Computed values

| compound | symmetry | case | method | remark | result | experiment |
|---|---|---|---|---|---|---|
| Ag₃Sn | Pm-3m, No. 221 | - | PBEsol | - | electronic density of states near the Fermi level (within about 0.2 eV) 0.293 states/eV per atom; G_VRH 26.54 GPa; E_VRH 73.22 GPa; C11 126.5 GPa; C12 88.55 GPa; C44 33.26 GPa | Ag3Sn (Pmmn): Young's modulus = 78.9 GPa (nanoindentation) |
| hexagonal TaB₂ | - | - | PBEsol | - | electronic density of states near the Fermi level (within about 0.2 eV) 0.322 states/eV per atom; average band velocity magnitude at E_F 8.922 10⁵ m/s; orientationally averaged unscreened plasma frequency 9.251 eV; Drude plasma frequency for light polarized in the basal plane 9.113 eV; ħω_p,c 9.521 eV; direction-averaged ρλ 5.656 10⁻¹⁶ Ω m² | - |
| W₄Nb | R-3m, No. 166 | - | WC | - | electronic density of states near the Fermi level (within about 0.2 eV) 0.393 states/eV per atom | - |
| half-Heusler MgAgSb | - | - | LDA | - | electronic density of states near the Fermi level (within about 0.2 eV) 0.158 states/eV per atom; average band velocity magnitude at E_F 7.300 10⁵ m/s | - |
| Y2C | R-3m | +4.5% biaxial strain in the (0001) plane | PBE | - | electronic density of states near the Fermi level (within about 0.2 eV) 1.050 states/eV per atom; average band velocity magnitude at E_F 1.813 10⁵ m/s; total energy per atom referenced to zero strain 49.03 meV atom⁻¹; mean biaxial stress (tension positive) 7.075 GPa | - |
| CsCl-type YTl | Pm-3m, No. 221 | - | LDA | - | electronic density of states near the Fermi level (within about 0.2 eV) 0.661 states/eV per atom; average band velocity magnitude at E_F 3.434 10⁵ m/s; G_VRH 21.21 GPa; E_VRH 57.76 GPa; C11 80.14 GPa; C12 64.47 GPa | - |
| δ′-NbN | P6₃/mmc, No. 194 | 8 GPa | r2SCAN | - | electronic density of states near the Fermi level (within about 0.2 eV) 0.169 states/eV per atom; average band velocity magnitude at E_F 4.750 10⁵ m/s; orientationally averaged unscreened plasma frequency 3.198 eV; Drude plasma frequency for light polarized in the basal plane 3.002 eV; ħω_p,c 3.558 eV; direction-averaged ρλ 24.33 10⁻¹⁶ Ω m² | NbN (Fm-3m): plasma energy = 8.89 eV (film, Drude-Lorentz fit to a published dielectric function), plasma energy = 7.17 eV (film, 295 K, Drude-Lorentz fit to published optical spectra), plasma energy = 9.15 eV (film, Drude-Lorentz fit to a published dielectric function) |
| tetragonal ZrH₂ | - | 8 GPa | PBEsol | - | electronic density of states near the Fermi level (within about 0.2 eV) 0.169 states/eV per atom; average band velocity magnitude at E_F 4.983 10⁵ m/s; orientationally averaged unscreened plasma frequency 3.926 eV; Drude plasma frequency for light polarized in the basal plane 3.871 eV; ħω_p,c 4.034 eV; direction-averaged ρλ 19.13 10⁻¹⁶ Ω m² | - |
| alpha-NiS | P6₃/mmc, No. 194 | -2.4% uniaxial strain parallel to [1-100] | LDA | - | electronic density of states near the Fermi level (within about 0.2 eV) 0.582 states/eV per atom; total energy per atom referenced to zero strain 2.187 meV atom⁻¹; uniaxial stress (+ tensile, − compressive) -2.365 GPa | - |
| B2 TiRu | Pm-3m | at 1.5 GPa | r2SCAN | - | electronic density of states near the Fermi level (within about 0.2 eV) 0.225 states/eV per atom; average band velocity magnitude at E_F 7.550 10⁵ m/s; orientationally averaged unscreened plasma frequency 4.744 eV; direction-averaged ρλ 16.43 10⁻¹⁶ Ω m² | - |
| W₂GeSi | P-6m2, No. 187 | - | LDA | - | electronic density of states near the Fermi level (within about 0.2 eV) 0.327 states/eV per atom; average band velocity magnitude at E_F 4.542 10⁵ m/s | - |
| Nb₂SC MAX phase | - | - | r2SCAN | - | electronic density of states near the Fermi level (within about 0.2 eV) 0.421 states/eV per atom | - |
| α-WC | - | - | WC | - | electronic density of states near the Fermi level (within about 0.2 eV) 0.146 states/eV per atom; orientationally averaged unscreened plasma frequency 3.321 eV; Drude plasma frequency for light polarized in the basal plane 3.363 eV; ħω_p,c 3.236 eV; direction-averaged ρλ 24.71 10⁻¹⁶ Ω m²; ρ_0λ within the basal plane 23.37 10⁻¹⁶ Ω m² | - |
| Mo₃Ti | Pm-3n, No. 223 | - | PBEsol | - | electronic density of states near the Fermi level (within about 0.2 eV) 0.922 states/eV per atom; G_VRH 70.00 GPa; E_VRH 190.7 GPa; C11 425.1 GPa; C12 133.4 GPa; C44 40.73 GPa | - |
| C15 SrPd₂ | - | - | r2SCAN | - | electronic density of states near the Fermi level (within about 0.2 eV) 0.360 states/eV per atom; orientationally averaged unscreened plasma frequency 2.881 eV; direction-averaged ρλ 31.43 10⁻¹⁶ Ω m² | - |
| TiTaVC₂ | R3m, No. 160 | - | r2SCAN | - | electronic density of states near the Fermi level (within about 0.2 eV) 0.373 states/eV per atom; orientationally averaged unscreened plasma frequency 2.550 eV; Drude plasma frequency for light polarized in the basal plane 2.460 eV; ħω_p,c 2.721 eV; direction-averaged ρλ 23.14 10⁻¹⁶ Ω m²; ρ_0λ within the basal plane 24.10 10⁻¹⁶ Ω m² | - |
| AlRu | P6₃/mmc, No. 194 | - | r2SCAN | - | electronic density of states near the Fermi level (within about 0.2 eV) 0.470 states/eV per atom; average band velocity magnitude at E_F 6.621 10⁵ m/s; G_VRH 110.3 GPa; E_VRH 281.2 GPa; C11 328.2 GPa; C12 113.0 GPa | AlRu (Pm-3m): shear modulus = 106 GPa (polycrystal, experimental column of Table 8); AlRu (B2, Pm-3m): Young's modulus = 267 GPa |
| NaMgGe | P4/nmm, No. 129 | - | WC | doubtful | electronic density of states near the Fermi level (within about 0.2 eV) 0.459 states/eV per atom | - |
| fcc Zr | - | - | r2SCAN | - | electronic density of states near the Fermi level (within about 0.2 eV) 1.423 states/eV per atom; average band velocity magnitude at E_F 4.940 10⁵ m/s; orientationally averaged unscreened plasma frequency 6.538 eV; direction-averaged ρλ 6.174 10⁻¹⁶ Ω m² | - |
| NaNSe₃ | R-3c, No. 167 | - | revPBE | doubtful: it relaxed to a cell whose proportions differ from the given one's by over 8% | electronic density of states near the Fermi level (within about 0.2 eV) 0.698 states/eV per atom | - |
| Nb₂C | P-3m1, No. 164 | 12 GPa | PBEsol | - | electronic density of states near the Fermi level (within about 0.2 eV) 0.496 states/eV per atom; average band velocity magnitude at E_F 3.209 10⁵ m/s; orientationally averaged unscreened plasma frequency 3.662 eV; Drude plasma frequency for light polarized in the basal plane 3.649 eV; ħω_p,c 3.689 eV; direction-averaged ρλ 15.55 10⁻¹⁶ Ω m² | - |
| Ti2HfCN2 | I4/mmm | - | r2SCAN | - | electronic density of states near the Fermi level (within about 0.2 eV) 0.363 states/eV per atom; G_VRH 198.0 GPa; E_VRH 477.1 GPa; C11 501.3 GPa; C12 153.7 GPa; C13 125.6 GPa | - |
| ZrSiO | P4/nmm, No. 129 | - | PBEsol | - | electronic density of states near the Fermi level (within about 0.2 eV) 0.187 states/eV per atom; G_VRH 120.9 GPa; E_VRH 298.3 GPa; C11 337.4 GPa; C12 114.7 GPa; C13 86.42 GPa | - |
| PtAg | I41/amd | - | PBEsol | - | electronic density of states near the Fermi level (within about 0.2 eV) 0.721 states/eV per atom; average band velocity magnitude at E_F 3.274 10⁵ m/s; orientationally averaged unscreened plasma frequency 4.309 eV; Drude plasma frequency for light polarized in the basal plane 4.288 eV; ħω_p,c 4.349 eV; direction-averaged ρλ 13.71 10⁻¹⁶ Ω m² | - |
| cubic ZrC | - | shear strain of +3.38% between the [110] and [001] directions | PBE | - | electronic density of states near the Fermi level (within about 0.2 eV) 0.152 states/eV per atom; average band velocity magnitude at E_F 5.396 10⁵ m/s; orientationally averaged unscreened plasma frequency 3.193 eV; direction-averaged ρλ 31.65 10⁻¹⁶ Ω m² | - |
| Ti₂YN | P6₃/mmc, No. 194 | using the Ti₂InN cell parameters | PBE | - | electronic density of states near the Fermi level (within about 0.2 eV) 1.050 states/eV per atom | - |
| L12 TiPd₃ | Pm-3m, No. 221 | +1.6% uniaxial strain parallel to [001] | r2SCAN | doubtful | electronic density of states near the Fermi level (within about 0.2 eV) 0.325 states/eV per atom | - |
| MoSi2-type Ti₂Pd | I4/mmm, No. 139 | +0.75% (001) biaxial strain | PBEsol | - | electronic density of states near the Fermi level (within about 0.2 eV) 0.614 states/eV per atom; average band velocity magnitude at E_F 4.248 10⁵ m/s; orientationally averaged unscreened plasma frequency 4.519 eV; Drude plasma frequency for light polarized in the basal plane 4.780 eV; ħω_p,c 3.948 eV; direction-averaged ρλ 11.21 10⁻¹⁶ Ω m² | - |
| hcp Hf | P6₃/mmc, No. 194 | - | WC | - | electronic density of states near the Fermi level (within about 0.2 eV) 0.798 states/eV per atom | - |
| AlB2-type MgB2 | P6/mmm | - | PBEsol | - | electronic density of states near the Fermi level (within about 0.2 eV) 0.233 states/eV per atom; average band velocity magnitude at E_F 8.464 10⁵ m/s; G_VRH 125.0 GPa; E_VRH 294.8 GPa; C11 435.6 GPa; C12 56.02 GPa | shear modulus = 115.6 GPa (polycrystal, 295 K, resonant ultrasound spectroscopy), Young's modulus = 272.5 GPa (ceramic, resonant ultrasound spectroscopy) |
| Ta3Mo | P4/mmm | - | PBE | - | electronic density of states near the Fermi level (within about 0.2 eV) 1.149 states/eV per atom; average band velocity magnitude at E_F 5.266 10⁵ m/s | - |
| NbCu | P6₃/mmc, No. 194 | - | PBEsol | doubtful | electronic density of states near the Fermi level (within about 0.2 eV) 0.595 states/eV per atom | - |